C4H10Al3FNO13P3 (P-1): theory against experiment

Volume. Experiment gives 10.92 Å³/atom (293 K, diffraction). Calculations give 10.66 Å³/atom with r²SCAN+rVV10.